DFT results

Mo$_4$Si$_3$V(110) surface in I4/mcm by DFT-r2SCAN → surface energy γ 2.40 J/m²
LaSbS3 in Pnma by DFT-r2SCAN → magnetization M 0.00 μB per atom
Al$_4$Nb$_2$Sc in I4/mmm by DFT-PBEsol → average volume per atom 17.5 Å³ per atom
Cu$_4$PtZr(100) surface in F$\bar{4}$3m by r2SCAN+rVV10 → surface energy γ 2.32 J/m²
C$_6$NbZr$_5$ in C2/m by DFT (LDA) → elastic shear modulus 190 GPa, modulus of elasticity in tension 459 GPa
AsTe$_2$Y$_3$ in I4/mmm by r2SCAN+rVV10 → magnetization M 0.00 μB per atom
Ga$_2$LaPt$_3$(21$\bar{3}$2) surface in P6/mmm by DFT-r2SCAN → electron work function 3.95 eV
LaTaO4 in C2/c by DFT-r2SCAN → elastic shear modulus 60 GPa, modulus of elasticity in tension 157 GPa
MgPdCd in P63/mmc, (0001) surface by DFT-r2SCAN → surface energy γ 1.07 J/m²
cesium hexachlorogermanate in Fm$\bar{3}$m by r2SCAN+rVV10 → magnetization M 0.00 μB per atom
Ag$_{16}$Cd$_7$CrO$_{32}$Si$_8$ in C2 by DFT-r2SCAN → magnetization M 0.00 μB per atom
AuTaS2 in P-6m2 by DFT-r2SCAN → formation energy from the elements -0.90 eV per atom
chalcopyrite CdSnP2 in I-42d by HSE06+D3 → calculated direct gap E$_g$^dir 1.38 eV, calculated fundamental gap including spin–orbit effects 1.37 eV, mass density 4.97 g/cm³, E$_{hull}$ (compound itself excluded from the hull) -31 meV atom⁻¹; vs experiment: band gap 1.17 eV (chalcopyrite, 298 K, direct), band gap 1.17 eV, density 4.86 g/cm³ (chalcopyrite, from lattice constants)
CaRhTeO6 in P312, (0001) surface by HSE06, as a correction to r2SCAN+rVV10 → IP_HSE06 5.31 eV, depth of the HSE06 conduction band edge below the vacuum level at the most stable surface 3.65 eV
La3In4Ge in I4/mcm by DFT-r2SCAN → mass density 6.87 g/cm³, E$_{hull}$ (compound itself excluded from the hull) 10 meV atom⁻¹, atomisation energy per atom 3.89 eV per atom, DOS at the Fermi level 0.72 per eV per atom
Ti2Ta3B6 in Cmmm, (010) surface by the study of adsorption in BEEF-vdW (on RPBE's structures) → standard deviation of the oxygen adsorption energy over the BEEF-vdW ensemble 0.21 eV
CoNiSi in Pnma by DFT-r2SCAN → elastic shear modulus 95 GPa, modulus of elasticity in tension 247 GPa
TaFePt2 in I4/mmm, (213) surface by DFT-r2SCAN → surface energy γ 2.52 J/m²
La3SiCl3 in I4132 by DFT-r2SCAN → mass density 4.26 g/cm³, E$_{hull}$ (compound itself excluded from the hull) -40 meV atom⁻¹, atomisation energy per atom 4.87 eV per atom, DOS at the Fermi level 0.39 per eV per atom
AsCl$_2$Er$_2$ in P$\bar{3}$m1 by r2SCAN+D4 → mass density 6.37 g/cm³, E$_{hull}$ (compound itself excluded from the hull) -20 meV atom⁻¹, DOS at the Fermi level 0.23 per eV per atom
Ni6InTe2 in I4mm by DFT-PBEsol → compression modulus 129 GPa
Ba$_3$Ge$_4$O$_{26}$Ta$_6$ in P$\bar{6}$2m by DFT-HSE06 → calculated direct gap E$_g$^dir 4.56 eV
BaHgO$_2$ in R$\bar{3}$m by DFT-r2SCAN → mass density 6.44 g/cm³, E$_{hull}$ (compound itself excluded from the hull) -173 meV atom⁻¹, atomisation energy per atom 3.81 eV per atom
Cu$_5$GePt$_2$ in Pbam by DFT-r2SCAN → average volume per atom 12.9 Å³ per atom